Ca2MgO4Sr (No. 65)
functional: HSE
computed E_gap: 5.10 eV

SnTe (P3m1)
functional: mBEEF
computed E_gap: 0.00 eV
lab value: SnTe (Fm-3m): band gap 0.2 eV